Calculated properties

Compound & Symmetry & Case & Theory & Average volume per atom [Å^3/atom] & lab value \\
\hline
L12 PtNi$_3$ & - & (111) biaxial strain, ε = -1% & MACE-MPA-0 (machine-learned potential) & 12.1 & - \\
LiMnPO & Pmma & - & GGA-PBEsol & 12.6 & - \\
W2Fe6SiGe3 & I4mm & - & r²SCAN & 11.7 & - \\
CrV$_3$P$_4$ & #6 & (001) biaxial strain, ε = +1% & PET-MAD-S 1.6 (machine-learned potential) & 13.1 & - \\
Ge5SnSe4Te2 & Pmm2 & - & GGA-PBEsol & 23.5 & - \\
ReMo$_2$PtSe$_8$ & #10 & - & rev-vdW-DF2 & 20.7 & - \\
titanium(II) chloride & #42 & (010) biaxial strain, ε = +0.5% & r²SCAN+rVV10 & 19.4 & - \\
P & R-3m & +1.2% uniaxial strain along [0001] & rVV10 & 25.7 & unstrained P (Cmce): volume = 19.03 Å³/atom (293 K, diffraction) \\
Ba$_2$CoAuN & #123 & (001) biaxial strain, ε = -0.5% & GGA-PBEsol & 22.2 & - \\
CaCdCu$_4$O$_6$ & #25 & - & GGA-PBEsol & 11.9 & - \\
ZrTi$_2$VC$_4$ & #12 & (001) biaxial strain, ε = -1.2% & r²SCAN & 10.4 & - \\
YAgSSe & P21 & at 6 GPa & HSE06 & 21.3 & - \\
Ba$_2$CuAg$_3$O$_4$ & #12 & (001) biaxial strain, ε = +1.2% & r²SCAN & 18.2 & - \\
Cr$_8$N & #136 & - & GGA-PBEsol & 10.6 & - \\
Hf3ZrS8 & C2/m & - & r²SCAN+D3(BJ) & 22.8 & - \\
AgGa3AsPSe2 & P2 & P2 order & HSE06 & 23.3 & - \\
In$_4$GeS$_3$ & #139 & at 1 gigapascals & r²SCAN & 21.8 & - \\
HfZrSn$_2$S$_8$ & #12 & - & SevenNet-l3i5 (machine-learned potential) & 24.3 & - \\
Rh$_7$Ag & #225 & (001) biaxial strain, ε = +2.4% & r²SCAN & 14.4 & - \\
CuInSnSe4 & Imma & - & GGA-PBEsol & 23.8 & - \\
SrIr$_2$P$_2$ & #139 & - & optB86b-vdW & 18.5 & - \\
RhCu4Al5 & C2/m & +4.5% biaxial strain in the (010) plane & HISS & 14.8 & - \\
carbon diselenide & #205 & - & LDA & 25.8 & - \\
CaMg5ZnCu & C2/c & - & MACE-MPA-0 (machine-learned potential) & 22.6 & - \\
CaInCuS$_3$ & #63 & - & r²SCAN & 19.8 & - \\
BaAlBr$_6$ & #225 & - & AM05 & 45.2 & - \\
PbGe$_9$ & #119 & - & GGA-PBEsol & 24.4 & - \\
Ag3AlGa2S6 & P31c & - & HSE06 & 18.7 & - \\
MgZn$_5$Se$_2$Te$_4$ & #156 & (0001) biaxial strain, ε = -2.4% & r²SCAN & 26.5 & - \\
CaZn$_3$O$_4$ & #1 & P1-ordered, unlike-pair fraction 42% & vdW-DF & 14.1 & - \\
PdIn5 & P4/mmm & +1.5% uniaxial strain along [110] & HSE06 & 25.3 & - \\
MgTi3N & Pm-3m & - & MS0 & 14.6 & - \\